How well do first-principles methods describe CsCl-type PdIn?

Formation energy: calculated: LDA -0.541 eV/atom; r2SCAN+rVV10 -0.585 eV/atom; optB86b-vdW -0.5 eV/atom; r2SCANh -0.646 eV/atom; r²SCAN -0.566 eV/atom; r2SCAN+D3 -0.586 eV/atom; HSE06+D3 -0.764 eV/atom; AM05 -0.541 eV/atom; HSEsol -0.724 eV/atom; PBE0 -0.724 eV/atom; PBE -0.489 eV/atom; BLYP -0.375 eV/atom; HSE06 -0.716 eV/atom; PBEsol -0.532 eV/atom | experiment: -122.8 kJ/mol, or -0.6364 eV/atom (formation enthalpy, powder, 320 K, liquid-tin solution calorimetry)
Band gap: calculated: GW (G0W0@PBE) 0.00 eV; PBEsol 0.00 eV; SCAN 0.00 eV; M06-SX 0.00 eV; rVV10 0.00 eV; SCAN+rVV10 0.00 eV; r2SCAN-L 0.00 eV; r²SCAN 0.00 eV; LDA 0.00 eV; HSE06 0.00 eV; optB88-vdW 0.00 eV; PBE 0.00 eV; BLYP 0.00 eV; LDA+SOC 0.00 eV | experiment: 0 eV (B2, a metal, no gap)
Superconducting temperature: calculated: r2SCAN, by McMillan's formula 0.63 K; anisotropic Eliashberg theory in PBEsol 1.1 K; r2SCAN, by Allen and Dynes formula 0.64 K; isotropic Eliashberg theory in PBEsol 0.8 K; r²SCAN 0.55 K | experiment: 0.7 K (B2)